DFT results

PBEsol gives HfNbV4 in F-43m (remark: without LO-TO splitting) a highest-frequency Γ mode without LO–TO splitting of 318 cm-1.
r2SCAN gives SrBa2O3 in Cmcm, no. 63 (at 4.5 GPa) (remark: without LO-TO splitting) a highest-frequency Γ mode without LO–TO splitting of 475 cm-1.
r2SCAN gives Al2Ga3BP6 in P3m1, no. 156 (on the lattice of Ga3Al2BAs6) (remark: without LO-TO splitting) a highest-frequency Γ mode without LO–TO splitting of 666 cm-1.
PBEsol+D3 predicts that magnesium dioxide in Cmcm, no. 63 (remark: without LO-TO splitting) has a highest-frequency Γ mode without LO–TO splitting of 878 cm-1.
LDA gives ordered BaZr0.5Ti0.5N2 in P4mm, no. 99 (remark: without LO-TO splitting) a highest-frequency Γ mode without LO–TO splitting of 781 cm-1.
HSE06 predicts that ordered Zn0.5Cd0.5O in P4/mmm, no. 123 (+2.4% uniaxial strain along [001]) (remark: without LO-TO splitting) has a highest-frequency Γ mode without LO–TO splitting of 442 cm-1.
r2SCAN predicts that CuAgBa2Sb2 in P-6m2, no. 187 (remark: without LO-TO splitting) has a highest-frequency Γ mode without LO–TO splitting of 163 cm-1.
PET-OMat-S (machine-learned potential) predicts that Al4YIn in P-3m1, no. 164 (remark: without LO-TO splitting) has a highest-frequency Γ mode without LO–TO splitting of 361 cm-1.
optB88-vdW predicts that AlRbSi in P-6m2, no. 187 (on the lattice of CsAlSi) (remark: without LO-TO splitting) has a highest-frequency Γ mode without LO–TO splitting of 422 cm-1.
PBEsol gives MgCa3O4 in Cmmm, no. 65 (remark: without LO-TO splitting) a highest-frequency Γ mode without LO–TO splitting of 521 cm-1.
PBEsol predicts that AgCa2 in I4/mcm, no. 140 (remark: without LO-TO splitting) has a highest-frequency Γ mode without LO–TO splitting of 178 cm-1.
HSE06 gives IrBaGe in P4/nmm, no. 129 (-3% biaxial strain in the (001) plane) (remark: without LO-TO splitting) a highest-frequency Γ mode without LO–TO splitting of 259 cm-1.
HSEsol predicts that RuW2Ta3 in P4/mmm, no. 123 (remark: without LO-TO splitting) has a highest-frequency Γ mode without LO–TO splitting of 232 cm-1.
BEEF-vdW predicts that LiAgGa2Se4 in I-42m (remark: doubtful: the result may have an error that comes from the set-up or the analysis; without LO-TO splitting) has a highest-frequency Γ mode without LO–TO splitting of 333 cm-1.
HSE06 gives MnV3Ta2 in R-3m, no. 166 (remark: without LO-TO splitting) a highest-frequency Γ mode without LO–TO splitting of 429 cm-1.
PET-MAD-S 1.6 (machine-learned potential) gives titanium monosulphide in P63/mmc, no. 194 (-3.6% uniaxial strain along [1-100], other dimensions held) (remark: without LO-TO splitting) a highest-frequency Γ mode without LO–TO splitting of 348 cm-1.
HSE06+D3 gives magnesium metagermanate in P21/m, no. 11 (remark: without LO-TO splitting) a highest-frequency Γ mode without LO–TO splitting of 888 cm-1. When MgGeO3 (R-3) is measured, the highest zone-centre phonon is 719 cm⁻¹ (powder, 293 K, Raman spectroscopy).
r2SCAN gives InScNa2Br6 in R3, no. 146 (remark: without LO-TO splitting) a highest-frequency Γ mode without LO–TO splitting of 231 cm-1.
EAM (force field) predicts that Co2FeAl in Fm-3m (-2.4% uniaxial strain along [001]) (remark: without LO-TO splitting) has a highest-frequency Γ mode without LO–TO splitting of 343 cm-1.
PET-MAD-S 1.6 (machine-learned potential) gives Ag2LaSrP2 in P-3m1, no. 164 (remark: without LO-TO splitting) a highest-frequency Γ mode without LO–TO splitting of 234 cm-1.
SevenNet-l3i5 (machine-learned potential) predicts that Sc2GeSe in R-3m, no. 166 (+2.25% shear strain between [0001] and [1-100]) (remark: without LO-TO splitting) has a highest-frequency Γ mode without LO–TO splitting of 193 cm-1.
PBEsol predicts that Zn2GeS4 in I-42m (remark: without LO-TO splitting) has a highest-frequency Γ mode without LO–TO splitting of 384 cm-1.
rigid-ion Morse (force field) predicts that GdCuO2 in P63/mmc (at 4.5 GPa) (remark: doubtful: it relaxed to a cell whose proportions differ from the given one's by over 8%; without LO-TO splitting) has a highest-frequency Γ mode without LO–TO splitting of 831 cm-1.
r2SCAN predicts that Mg2Zn2S3Se in P3m1 (+1% uniaxial strain along [11-20]) (remark: without LO-TO splitting) has a highest-frequency Γ mode without LO–TO splitting of 388 cm-1.